First-principles data

LDA predicts that the (110) surface plane of rock-salt stannous selenide (space group Fm-3m, cubic) (10.5 Å film) (remark: doubtful: it includes the strain energy of another functional's geometry) has a surface energy γ of 0.56 J/m².
PBE0@PBE gives a sheet of monoclinic hafnium zirconium selenide Hf2ZrSe6 (space group C2/m, monoclinic) (2 layers) a calculated band gap of 1.81 eV.
When bulk InN (phase not stated) is measured, the band gap is 0.7 eV (approximate, revised value). LDA (VWN) gives the (001) surface plane of rock-salt indium mononitride (11.8 Å film) a calculated band gap of 0.00 eV.
Experimentally, KZnF3 (Pm-3m) has a volume of 13.29 Å³/atom (diffraction). PBEsol gives cubic perovskite KZnF3 (space group Pm-3m) a cell volume per atom of 13.2 Å3/atom.